Simulation summary

When Cs2AuScBr6 (I4/mmm) is calculated with r²SCAN+rVV10, the formation energy from the elements is -1.6 eV per atom. When ordered ZrI₀.₅Br₁.₅ (#8) is calculated with r²SCAN+rVV10, the formation energy from the elements is -1.4 eV per atom. When TlYI₄ (#14) is calculated with r2SCAN, the formation energy from the elements is -1.3 eV per atom. As measured, HfPd3 (P63/mmc) has a volume of 15.57 Å³/atom (diffraction). When HfPd₃ (#221) is calculated with PBE, the cell volume per atom is 16 Å³/atom. When LiLaPtPb (#216) is calculated with PBE, the mass per unit volume is 10.32 g/cm^3, the formation energy ΔEcp relative to the most competing phases is 66 meV atom⁻¹, the cohesive energy (E_coh) is 4.28 eV per atom and the electronic density of states at the Fermi level N(EF) is 0.00 per eV per atom. We ran r2SCAN on LiLaSnP₂ (#14) and found that its cell volume per atom is 26 Å³/atom. We ran r²SCAN+U fit to orders, mean field on Ruddlesden-Popper K₃Mn₂F₇ (transition: Néel) and found that its mean-field T_N from exchange constants fitted to magnetic orderings is 106 K. When NaGd₃As₂S₂ (#166) is calculated with r²SCAN+rVV10, the mass per unit volume is 6.07 g/cm^3, the formation energy ΔEcp relative to the most competing phases is 50 meV atom⁻¹ and the cohesive energy (E_coh) is 5.17 eV per atom. When NaNbB₄ (#65) is calculated with PBE, the magnetic moment per atom is 0.0 μB/atom. When MnRuRhAs (P4/nmm) is calculated with r2SCAN, the largest atomic magnetic moment is 3.82 μ_B, the magnetic polarization J is 1.04 T, the abs(P(EF)) is 76 % and the energy of the lowest non-ferromagnetic order relative to the ferromagnetic state is 48 meV per magnetic atom. Experimentally, FeCrO3 (alloy, R-3c) has a band gap of 1.67 eV (diffuse reflectance at room temperature). When FeCrO₃ (#161) is calculated with r²SCAN+U, the computed band gap is 2.2 eV. When V₃P₃N₈ (#166) (spin polarization neglected) is calculated with PBE, the incompressibility is 280 GPa. We ran the learned potential PET-MAD, at its own relaxed structure and not DFT's on LiPdGe (#129) and found that its volume after relaxation with a machine learning potential is 17.09 Å³/atom, its MLFF-predicted E_form after MLFF relaxation is -0.461 eV per atom and its energy relative to competing phases from a machine-learning potential at its own optimized geometries is 84 meV atom⁻¹. We ran r²SCAN+rVV10 on ZrBrCl (#12) and found that its mass per unit volume is 4.75 g/cm^3, its formation energy ΔEcp relative to the most competing phases is 17 meV atom⁻¹ and its cohesive energy (E_coh) is 4.68 eV per atom. We ran r2SCAN on NaB3CN2 (Pm) (no spin) and found that its formation energy from the elements is -0.8 eV per atom. We ran r2SCAN on CeThN₃ (#166) and found that its magnetic moment per atom is 0.0 μB/atom. We ran r2SCAN on Ga3Al2As5 (Cm) and found that its formation energy from the elements is -0.5 eV per atom. When TlCo₂ScSe₄ (#164) (transition: Néel) is calculated with r²SCAN linear response, the θCW (linear response) is -416 K. When MgH₅AsO₆ (#1) is calculated with r²SCAN+rVV10, the mass per unit volume is 3.42 g/cm^3 and the cohesive energy (E_coh) is 4.06 eV per atom. We ran r²SCAN+rVV10 on Fr₃AlCl₆ (#15) and found that its mass per unit volume is 4.62 g/cm^3 and its formation energy ΔEcp relative to the most competing phases is 14 meV atom⁻¹. We ran HSE06 with spin-orbit coupling on Sr₂HfS₄ (#139) and found that its computed band gap is 1.3 eV. When Sc4Ru7SiAs5 (P4/nmm) is calculated with r2SCAN, the cell volume per atom is 16 Å³/atom. When Co₃FeSe₈ (#148) is calculated with r2SCAN, the formation energy from the elements is -0.3 eV per atom. When Mg₃BePo₄ (#215) is calculated with HSEsol, the magnetic moment per atom is 0.0 μB/atom.